- hydroxyl-covered (0001) face of alpha-Al<sub>2</sub>O<sub>3</sub> with 15.3 bridged OH groups/nm², band of the bend of OH bonded to two Al (the 3rd highest in wavenumber of 5 such; 4 modes per cell) at the reacting site after the step O-H* + MoCl5 → O-MoCl4* + HCl, 1.4 nm² cell: rev-vdW-DF2 (remark: such values missed their lab check in r2SCAN+rVV10; the product may have lower forms) intensity-weighted mean harmonic frequency 869 cm-1
- the reaction AlCl4* → AlCl3* + Cl* on Al-terminated Al3Ti(110): rev-vdW-DF2 transition-state Al–Cl bond length for the bond being broken 2.78 Å, magnitude of the TS imaginary frequency with the slab atoms held fixed 57 cm-1, transition-state net Bader charge of the adsorbate -2.12 e, zero-point vibrational energy correction to the forward reaction barrier 0.00 eV
- gas-phase dissociative electron attachment e⁻ + AlMe2Ph → AlMePh + CH3⁻: ωB97M-V//ωB97X-D3(BJ) (remark: not checked against measurements) 0 K thermochemical limit for the reaction 3.64 eV
- reaction C<sub>2</sub>H<sub>5</sub>* + O* → CH<sub>3</sub>CH* + OH* on the Ni(111) surface: harmonic transition-state theory on RPBE//rev-vdW-DF2 log10 of the forward rate constant in s⁻¹ at 200 °C, per site at unit coverages 1.4, log10 of the forward rate constant in s⁻¹ at 300 °C, per site at unit coverages 3.5, log10 of the forward rate constant in s⁻¹ at 400 °C, per site at unit coverages 4.9, log₁₀(k_−1/s⁻¹), reverse step, per site with θ = 1 for each reacting adsorbate, T = 300 °C 3.1
- Ta(CH<sub>2</sub>)(CH<sub>3</sub>)<sub>2</sub>Cl<sub>2</sub>(ads) → Ta(CH<sub>3</sub>)<sub>2</sub>Cl<sub>2</sub>(ads) + CH<sub>2</sub>(ads) on TaSi<sub>2</sub>(10-12) with Si termination: rev-vdW-DF2 (remark: this method missed its lab check; the barrier may be far too high, as the path may not begin at the reactant's lowest pose) barrier height from the adsorbed reactant to the transition state 0.91 eV
- CrB-type YGe (Cmcm), axes c < a < b: RPBE cell length a 4.327 Å, b-axis length 10.856 Å, c lattice constant 4.005 Å; vs measured: a = 4.262, b = 10.694, c = 3.941 Å (powder, diffraction, on the paper's own axes)
- ion-pair production in the gas phase (e + SiOI → SiO⁺ + I⁻ + e): B2GP-PLYP-D3(BJ)//ωB97X-D3(BJ) (remark: not checked against measurements) 0 K thermochemical limit for the reaction 9.27 eV
- two-atom system of uncharged O and Si in free space, lowest electronic state found, relative to the separate atoms: scalar-relativistic CCSD(T) (remark: not checked against measurements) interaction energy at a separation of 0.8 Å 69.43 eV, interaction energy at a separation of 0.9 Å 36.07 eV, interaction energy at a separation of 1 Å 15.70 eV, interaction energy at a separation of 1.1 Å 3.873 eV, interaction energy at a separation of 1.2 Å -2.712 eV, interaction energy at a separation of 1.3 Å -6.139 eV
- C1 Si1 (P6<sub>3</sub>mc, no. 186), stacking fault with Zhdanov notation (4,1) on (0001), 4H polytype, Zhdanov numbers counted towards the Si face, repeated every 53 Å: TASK on r2SCAN geometries (remark: not checked against measurements) computed decrease in band gap 0.474 eV, ΔE<sub>v</sub> relative to the perfect crystal 0.001 eV, conduction band offset relative to the perfect crystal (positive upward) -0.473 eV
- pristine monoclinic HfO<sub>2</sub>(-111), Cl atom (bonded to Al, and to Hf of the surface) of intact adsorbed AlMe2Cl, coverage 0.76 per nm²: r2SCAN ΔSCF on r2SCAN+rVV10 geometries (remark: its lab check passed, but had no case like this) BE(Cl 2p3/2) relative to E<sub>vac</sub> of the surface prior to adsorption (single-line experimental calibration) 204.31 eV
- one Co atom on an ideal, vacancy-free hexagonal bilayer SiO<sub>2</sub> film (free-standing), at the transition state for passing through: r2SCAN+rVV10 energy penalty for distorting the sheet 0.05 eV
- w-Ga<sub>0.75</sub>Sc<sub>0.25</sub>N:Al with Al at 8.33% of cation sites, stress-free, one quasi-random Ga32Sc12Al4N48 cell: r2SCAN+rVV10 cell volume normalised by the number of cation sites 23.83 Å³, c/a ratio 1.585, mean wurtzite internal parameter u 0.3844
- clean ruthenium (0001) surface, dichlorobis(cyclopentadienyl)hafnium adsorbed on a full inhibitor layer of butanethiol (bound by BuSH → C4H9S* + ½ H2; 5.7 per nm²), 1.57 nm² cell, gas at 10 Pa: transition-state theory on r2SCAN+rVV10 (remark: not checked against measurements; with estimated vibrations) base-10 logarithm of the equilibrium fractional coverage of the intact adsorbate at 250 °C, without reactions -9.2
- O1 Zn1, vacancy on the O sublattice, neutral, 1e20 defects/cm³: HSE06 (partly with r2SCAN force constants) + T-matrix and Boltzmann transport (remark: the same calculation in r2SCAN missed its lab check; the longest shear waves are probably too slow; a lower structure may have been missed; this charge state may not be the stable one) mean defect-induced phonon scattering rate at 0.5 THz 0.027 ns⁻¹, mean defect-induced phonon scattering rate at 1 THz 0.32 ns⁻¹
- Nb (Im-3m), Pb on Nb's site: RPBE + defect scattering theory dρ_0/dc (c → 0) 5.85 μΩ cm per at.%
- Si–C bond cleavage in Si(NH<sub>2</sub>)<sub>3</sub>-CH<sub>2</sub>SiH<sub>3</sub> (a cluster model of SiCN) by F⁻ in aqueous solution, 3 further explicit waters, etchant at 1 mol/L, associative path: ωB97M-V/SMD//B3LYP-D4 (remark: this method missed its lab check) ΔG‡ component at 25 °C from the electronic energy in vacuum 21.3 kJ/mol, continuum solvation correction ΔΔG_solv to the free-energy barrier at 25 °C 59.7 kJ/mol, ΔZPVE term in ΔG‡ (25 °C) 7.1 kJ/mol, thermal enthalpy term in the activation free energy at 25 °C -2.4 kJ/mol, -TΔS term in the Gibbs free energy barrier at 25 °C 59.2 kJ/mol